Simulation summary

Al3P2Sb (Cc, no. 9) / HSEsol / calculated widest gap near the Fermi level 1.761 eV / calculated gap between filled and empty levels 1.761 eV
Al3As2Sb (P3m1, no. 156), P replacing As (site 1 of 2), on 1 of 8 sublattice sites / hybrid DFT (HSE06) / calculated widest gap near the Fermi level 1.366 eV / calculated gap between filled and empty levels 1.366 eV
ordered Ga0.5Al0.5As (P3m1, no. 156), neutral Al vacancy defect (site 2 of 3), calculated in a cell of 48 atoms / DFT-PBEsol (remark: doubtful: the moment doesn't fit the electron count, so bands are partly filled on this k-mesh) / calculated widest gap near the Fermi level 0.475 eV / calculated gap between filled and empty levels 0.000 eV
Janus SSeSn, biaxially strained by +0.8% in the (0001) plane / hybrid DFT (HSE06) / calculated widest gap near the Fermi level 1.564 eV / calculated gap between filled and empty levels 1.564 eV [expt.: SSeSn (alloy, P-3m1): band gap = 1.59 eV (nanostructure, diffuse reflectance)]
MoS4Se2W2 (P3m1, no. 156), neutral Mo antisite on the W site (site 1 of 2), calculated in a cell of 36 atoms / r²SCAN+rVV10 / calculated widest gap near the Fermi level 0.781 eV / calculated gap between filled and empty levels 0.781 eV
ordered In0.5Ga0.5N (R3m, no. 160), neutral N vacancy defect (next to 3 Ga and 1 In), calculated in a cell of 28 atoms / DFT-PBE / calculated widest gap near the Fermi level 1.341 eV / calculated gap between filled and empty levels 0.000 eV [expt.: In0.5Ga0.5N (alloy, wurtzite, P63mc): band gap = 1.75 eV (film, 295 K, optical absorption)]
Bi2MnTe4 (R-3m, no. 166) / PBE+D3(BJ) / calculated widest gap near the Fermi level 0.293 eV / calculated gap between filled and empty levels 0.293 eV [expt.: band gap = 0.17 eV (single crystal, 30 K, infrared interband onset)]
Ba2O6SnTi (P4mm, no. 99) / vdW-DF-cx / calculated widest gap near the Fermi level 2.344 eV / calculated gap between filled and empty levels 2.344 eV
TeSe (C2) / HSEsol / calculated widest gap near the Fermi level 1.036 eV / calculated gap between filled and empty levels 1.036 eV [expt.: Se0.5Te0.5 (alloy, P3121): optical gap = 0.75 eV (approximate, nominal composition, optical absorption)]
Ba2O9SrTi3 (Amm2, no. 38), N replacing O (site 3 of 5), dopant: N, 11.1% / DFT-PBEsol / calculated widest gap near the Fermi level 0.938 eV / calculated gap between filled and empty levels 0.025 eV
zirconium disulfide, nanosheet / PBE0@PBE / calculated widest gap near the Fermi level 2.756 eV / calculated gap between filled and empty levels 2.756 eV
ordered WS0.5Se1.5 (P3m1, no. 156), neutral Se antisite on the W site (next to 6 Se), calculated in a cell of 24 atoms / hybrid DFT (HSE06) / calculated widest gap near the Fermi level 0.449 eV / calculated gap between filled and empty levels 0.000 eV
ordered Si0.5Sn0.5 (F-43m, no. 216), neutral Sn vacancy defect, calculated in a cell of 32 atoms / hybrid DFT (HSE06) / calculated widest gap near the Fermi level 0.241 eV / calculated gap between filled and empty levels 0.000 eV
Ge4Se3Sn2Te3 (Cm, no. 8), Bi replacing Sn, on 1 of 6 sublattice sites / DFT-PBEsol / calculated widest gap near the Fermi level 0.202 eV / calculated gap between filled and empty levels 0.000 eV
beta-germanium nitride, Al replacing Ge, dopant: Al, 16.7% / HSEsol / calculated widest gap near the Fermi level 2.554 eV / calculated gap between filled and empty levels 0.000 eV
LaNb2O8Y (C2, no. 5), neutral Cu interstitial, calculated in a cell of 24 atoms / DFT-PBE / calculated widest gap near the Fermi level 1.945 eV / calculated gap between filled and empty levels 0.000 eV
ordered Ge0.125Si0.875 (P3m1, no. 156) / HSE06@PBE / calculated widest gap near the Fermi level 1.043 eV / calculated gap between filled and empty levels 1.043 eV
Cl9Cs3P2 (P-3m1, no. 164) / HSE06@PBE / calculated widest gap near the Fermi level 2.958 eV / calculated gap between filled and empty levels 2.958 eV
SnSiO4 (Cmmm), N substituting for O (4-fold site), under +3% of biaxial strain in the (010) plane ({110} on the underlying tetragonal axes), 6.25% N / HSE06@PBE / calculated widest gap near the Fermi level 2.913 eV / calculated gap between filled and empty levels 2.913 eV / net spin moment of the cell 1 μB / largest spin moment on one atom 0.311 μB
Sn3GeO8 (Cmmm), neutral O vacancy (site 1 of 3), 24-atom cell / PBE+D3(BJ) / calculated widest gap near the Fermi level 1.067 eV / calculated gap between filled and empty levels 1.067 eV
wurtzite boron phosphide, Se replacing P, on 1 of 18 sublattice sites / DFT-PBEsol / calculated widest gap near the Fermi level 0.969 eV / calculated gap between filled and empty levels 0.000 eV [expt.: undoped BP (F-43m): band gap = 2.0 eV (298 K)]
calcite (calcium carbonate) / PBE0@PBE / calculated widest gap near the Fermi level 8.090 eV / calculated gap between filled and empty levels 8.090 eV
α-lithium oxide, neutral Li vacancy defect, calculated in a cell of 24 atoms / SCAN / calculated widest gap near the Fermi level 6.070 eV / calculated gap between filled and empty levels 0.000 eV [expt.: undoped Li2O (Fm-3m): band gap = 8.0 eV (single crystal)]
BeMg2S2Se (P3m1), neutral Se-on-S antisite (next to 3 Be and 1 Mg), 24-atom cell / HSE03 / calculated widest gap near the Fermi level 3.322 eV / calculated gap between filled and empty levels 3.322 eV